DFT results

With r²SCAN, we obtain for Ti2SnO6 [P-31m] a lattice thermal conductivity in its best direction at 300 K by the Boltzmann equation in r2SCAN of 7.89 W/(m K).

With r²SCAN, we obtain for rock-salt SrO (temperature: 300) a lattice thermal conductivity in its best direction at 300 K by the Boltzmann equation in r2SCAN of 13.35 W/(m K), a mean lattice thermal conductivity with one isotope of each element at 300 K by the Boltzmann equation in r2SCAN of 13.40 W/(m K), a share of the heat-carrying phonons' scattering that is by four-phonon collisions in r2SCAN at 300 K of 12.1 %, a free path beyond which half of the heat is carried at 300 K by the Boltzmann equation in r2SCAN of 99.1 nm, a lattice thermal conductivity along a at 300 K by the Boltzmann equation in r2SCAN of 13.35 W/(m K) and a lattice thermal conductivity along b at 300 K by the Boltzmann equation in r2SCAN of 13.35 W/(m K). As measured, it has a thermal conductivity of 12 W/(m K) (300 K).